Calculations on cesium lanthanum lutetium fluoride (CsLaLuF$_{7}$) (Amm2) with DFT-HSE06 yield a calculated band gap of 8.4 eV.

Calculations on ordered In$_{0.4}$Ga$_{0.6}$Sb (Imm2) with PET-OMat-S (machine-learned potential) yield a shear modulus (Hill average) of 22.75 GPa, a Young's modulus (Hill average) of 57.34 GPa, a Poisson's ratio (Hill average) of 0.260, a Vickers hardness (empirical estimate) of 3.436 GPa, a longitudinal speed of sound in a polycrystal of 3.622 km/s and a transverse speed of sound in a polycrystal of 2.063 km/s.

Calculations on gallium aluminum phosphide (GaAl$_{2}$P$_{3}$) (C222) with vdW-DF3-opt2 yield a formation energy of -0.6 eV/atom.

In experiments on unstrained Ca3GeO (Pm-3m), the volume is 21.14 Å³/atom (diffraction). With BEEF-vdW, we obtain for cubic antiperovskite Ca3GeO (Pm-3m) (+1.5% uniaxial strain along [001]) a volume of 22 Å³/atom.

With DFT-PBEsol, we obtain for Ba$_{2}$Fe$_{2}$Rh$_{2}$BiAs$_{3}$ (C2) a volume of 21 Å³/atom.

With DFT-PBEsol, we obtain for GaAl$_{5}$N$_{3}$P$_{3}$ (P3m1) a shear modulus (Hill average) of 57.68 GPa, a Young's modulus (Hill average) of 148.7 GPa, an elastic constant C11 of 190.4 GPa, an elastic constant C12 of 73.27 GPa, an elastic constant C13 of 75.05 GPa and an elastic constant C33 of 231.4 GPa.

Calculations on B7N6Sb (R3m) with PET-OMat-S (machine-learned potential) (remark: doubtful: the cell is unstable against strain in DFT) yield an elastic constant C44 of 75.79 GPa, a Poisson's ratio (Hill average) of 0.235, a longitudinal speed of sound in a polycrystal of 10.27 km/s, a transverse speed of sound in a polycrystal of 6.045 km/s and an elastic Debye temperature of 1017 K.

Calculations on CsRbThPbS$_{4}$ (P2/m) with MS0 yield a mean electron effective mass of 0.81 m_e.

Calculations on WC-type ZrTe (+0.75% uniaxial strain along [11-20]) with DFT-PBEsol yield a density of states within about 0.2 eV of the Fermi level of 0.150 states/eV per atom, an energy relative to the unstrained cell of 0.414 meV/atom and a uniaxial stress, positive in tension of 0.714 GPa.

With EAM (force field), we obtain for Ti$_{2}$AgAl$_{8}$ intermetallic (P4/mmm) an elastic constant C44 of 32.49 GPa, a Poisson's ratio (Hill average) of 0.342, a longitudinal speed of sound in a polycrystal of 5.454 km/s, a transverse speed of sound in a polycrystal of 2.670 km/s and an elastic Debye temperature of 341.3 K.

Calculations on potassium iron lead oxide (KFePb$_{2}$O$_{6}$) (R3) with PBEsol+DMFT (remark: not the ground state) yield a largest lasting moment of a d shell in the paramagnet of 2.943 μB and a largest instantaneous moment of a d shell of 3.192 μB.

Calculations on ordered AlP$_{0.5}$As$_{0.25}$Sb$_{0.25}$ (P3m1) with DFT-r2SCAN yield a volume of 23 Å³/atom.

With MACE-MPA-0 (machine-learned potential), we obtain for K$_{3}$Ag$_{3}$Bi$_{2}$ intermetallic (R-3m) a bulk modulus of 21 GPa.

With DFT-PBEsol, we obtain for palladium ruthenium fluoride (PdRuF$_{6}$) (R-3) (remark: doubtful: a missing or small moment may come from starting with too little spin, or none) a spin polarisation near the Fermi level of 14.68 %.

Calculations on sodium thallium indium chloride (NaTlIn$_{2}$Cl$_{4}$) (P2/m) with vdW-DF2 (remark: doubtful) yield a hole mass (harmonic mean over directions) of 0.484 m_e.

Calculations on barium lead chloride (BaPbCl$_{4}$) (P4/mmm) with DFT-HSE06 yield a calculated band gap of 4.3 eV.

With PET-OMat-S (machine-learned potential), we obtain for IrIn$_{2}$ intermetallic (I4/mcm) a shear modulus (Hill average) of 41.16 GPa, a Young's modulus (Hill average) of 106.7 GPa, an elastic constant C11 of 126.5 GPa, an elastic constant C12 of 78.48 GPa, an elastic constant C13 of 45.63 GPa and an elastic constant C33 of 197.6 GPa.

Calculations on CGe$_{2}$Si$_{2}$ (R3m) with optB86b-vdW yield a density of states within about 0.2 eV of the Fermi level of 0.136 states/eV per atom.

Experimentally, unstrained AgInTe2 (I-42d) has a volume of 33.02 Å³/atom (diffraction). With DFT (LDA), we obtain for AgInTe2 (I-42d) (-2.4% biaxial strain in the (100) plane) a volume of 31 Å³/atom.

With optB86b-vdW, we obtain for SrMgZn$_{2}$HF$_{7}$ (Amm2) (remark: doubtful: it includes the strain energy of another functional's geometry) a formation energy of -2.7 eV/atom.

Calculations on vanadium cobalt carbide (V$_{2}$CoC) (R3m) with DFT-r2SCAN yield a volume of 11 Å³/atom.

Calculations on Ti5Mo (P4/mmm) with r2SCAN+SOC yield a density of states within about 0.2 eV of the Fermi level of 1.778 states/eV per atom.

With DFT-r2SCAN, we obtain for TiMo7 (P4/mmm) (-3% biaxial strain in the (001) plane) a lattice constant a of 4.315 Å, a lattice constant c of 6.446 Å, a density of 9.957 g/cm³, a mean distance to the nearest neighbour of 2.690 Å, a shortest distance from Mo to its first shell of neighbours of 2.688 Å and a longest distance from Mo to its first shell of neighbours of 2.698 Å.

With GFN1-xTB (tight binding), we obtain for AlB$_{5}$N$_{6}$ (P3m1) (+0.75% biaxial strain in the (0001) plane) an energy relative to the unstrained cell of 1.786 meV/atom and a mean in-plane stress, positive in tension of 5.564 GPa.

With PBEsol+U+SOC, we obtain for GdPd2In (Fm-3m) a calculated band gap of 0.0 eV.

Calculations on TaNi$_{2}$ intermetallic (P6/mmm) (on the lattice of MoNi2) with r2SCAN+rVV10 yield a density of states within about 0.2 eV of the Fermi level of 1.048 states/eV per atom, a mean Fermi velocity of 4.007 10⁵ m/s and a largest spin moment on one atom of 0.000 μB.

With DFT-HSE06, we obtain for lanthanum indium fluoride (LaInF$_{6}$) (Fm-3m) a calculated smallest direct gap of 8.345 eV.

With DFT-r2SCAN, we obtain for beryllium cadmium telluride (BeCd$_{5}$Te$_{6}$) (R3) a hole mass (harmonic mean over directions) of 0.293 m_e.

With DFT-r2SCAN, we obtain for omega-Ta (P6/mmm) a density of states within about 0.2 eV of the Fermi level of 0.971 states/eV per atom and a mean Fermi velocity of 4.948 10⁵ m/s.

Experiment gives KHO (P21/m) a refractive index of 1.497 (at 589 nm, greatest principal value). With G0W0+BSE, we obtain for KHO (Cmc2$_{1}$) a binding energy of the lowest direct exciton of 1.027 eV and a refractive index at 589 nm with excitons of 1.589.

Calculations on Fe$_{2}$Co intermetallic (P-3m1) (+3% biaxial strain in the (0001) plane) with DFT-r2SCAN yield a lattice constant a of 4.129 Å, a lattice constant c of 4.861 Å, a density of 7.895 g/cm³, a mean distance to the nearest neighbour of 2.429 Å, a shortest distance from Fe to its first shell of neighbours of 2.429 Å and a longest distance from Fe to its first shell of neighbours of 2.521 Å.

Calculations on V$_{8}$Au intermetallic (I4/mmm) (-1% biaxial strain in the (001) plane) with PET-OMat-S (machine-learned potential) yield an energy relative to the unstrained cell of 2.029 meV/atom and a mean in-plane stress, positive in tension of -2.361 GPa.